First-principles data

We ran PBEsol on anatase TiO2 (uniaxial [001] strain of +1.6%) and found that its calculated band gap is 2.18 eV. In the lab, unstrained TiO2 (anatase, I41/amd) shows a band gap of 3.23 eV.
When rhombohedral RuLaBa2O6 (R-3) is calculated with MGGAC (remark: not the ground state), the total magnetic moment per atom is 0.30 Bohr magnetons per atom.
When orthorhombic BiLi2Rb4Sb (Amm2) is calculated with PBEsol (remark: doubtful), the mean clamped-ion dielectric constant is 7.156 and the zero-frequency electronic refractive index (directional average) is 2.675.
We ran PET-MAD-S 1.6 (machine-learned potential) on triclinic Al2CdZn3P2N8 (P1) and found that its K0 is 185 GPa.
When cubic Ag2Li6B (Fm-3m) is calculated with HSE06, the density of states within about 0.2 eV of the Fermi energy is 0.368 states/eV per atom.
When rhombohedral Mn3Nb2Si (R-3m) is calculated with PBEsol, the cell volume per atom is 13.0 Å³ per atom.
When triclinic GaAl2SbAs2 (P1) is calculated with r2SCAN, the cell volume per atom is 24.8 Å³ per atom.
When trigonal Ru2SrO6 (P-31m) is calculated with SevenNet-l3i5 (machine-learned potential) (remark: without LO-TO splitting), the highest-frequency Γ mode without LO–TO splitting is 579 cm^-1. In the lab, it shows a highest zone-centre phonon of 632.5 cm⁻¹ (layered hexagonal, Ru honeycomb, powder, 300 K, polarized Raman).
We ran LDA on tetragonal HgMgSe2 (I-42d) (remark: without LO-TO splitting) and found that its highest-frequency Γ mode without LO–TO splitting is 305 cm^-1.
We ran PBEsol on rhombohedral In3ScZn2O8 (R-3m) and found that its low-frequency dielectric constant is 12.8.
When MgPt3S8 (R-3m) is calculated with rVV10 (remark: without LO-TO splitting), the highest-frequency Γ mode without LO–TO splitting is 327 cm^-1.
When K2GaAlO4 (P2/m) is calculated with r²SCAN+rVV10, the electron effective mass m* is 0.38 m₀.